PBE0@PBE gives trigonal lead zinc iodide PbZnI4 [#156] (keeping the PbCdI4 lattice) a calculated band gap of 2.92 eV.

r2SCAN+rVV10 gives hexagonal Al2NP [#187] a calculated band gap of 0.79 eV.

AM05 gives Fe2Pb [P63/mmc] a calculated band gap of 0.00 eV.

PBEsol gives monoclinic tantalum iridium oxide TaIrO4 [#14] (pressurized to 10 GPa) a calculated band gap of 0.24 eV.

LAK gives monoclinic titanium indium nitride TiInN2 [#12] (uniaxial strain ε = +1% along [010]) a calculated band gap of 0.00 eV.

When unstrained GeTe (R3m) is measured, the optical gap is 0.8 eV (crystalline, approximate absorption edge, probably Burstein-shifted above the true gap). LDA gives α-GeTe ((11-20) in-plane biaxial strain of +1.6%, no out-of-plane cell relaxation) a calculated band gap of 0.36 eV.

GW (G₀W₀@PBE) predicts that trigonal Mg2HgSeTe2 [#156] (biaxially strained by +1.2% in the (0001) plane) has a calculated band gap of 0.86 eV.

Experimentally, RuGe0.5Si0.5 (alloy, P213) has a band gap of 0.2 eV (electrical transport). WC predicts that monoclinic ordered RuGe0.5Si0.5 [#4] (remark: doubtful: the gap is so narrow that the bands may be crossed or inverted) has a calculated band gap of 0.14 eV.

PBE0 gives trigonal ordered AlAs0.5Sb0.5 [#156] (uniaxial strain ε = +3% along [1-100]) a calculated band gap of 1.20 eV.

LDA predicts that monoclinic ordered Sn0.5Si0.5O2 [#4] (biaxially strained by +0.8% in the (100) plane) has a calculated band gap of 2.70 eV.

PBEsol predicts that tetragonal NiPd2Ge2Si [#115] (biaxially strained by -2.4% in the (001) plane) has a calculated band gap of 0.00 eV.

r2SCAN gives Li4AlGa3O8 [P1] (+2.4% biaxial strain in the (001) plane) a calculated band gap of 4.23 eV.

LDA gives rhombohedral ordered Sn0.2Ge0.8S0.6Te0.4 [#160] (uniaxial strain ε = -1.5% along [1-100]) (remark: doubtful: the gap is so narrow that the bands may be crossed or inverted) a calculated band gap of 0.08 eV.

GW (G₀W₀@PBE) predicts that In3AlGa2P6 [P31m] (+2% biaxial strain in the (0001) plane) has a calculated band gap of 1.52 eV.

r2SCAN+D3(BJ) predicts that monoclinic ordered CdTe0.5Se0.5 [#8] (+3% [010] uniaxial strain, lateral dimensions fixed) has a calculated band gap of 0.85 eV.

In the lab, SnS (Pnma) shows a band gap of 1.08 eV (orthorhombic, single crystal, 300 K, indirect, optical absorption). HSE06@PBE predicts that orthorhombic SnS [#62] has a calculated band gap of 1.43 eV.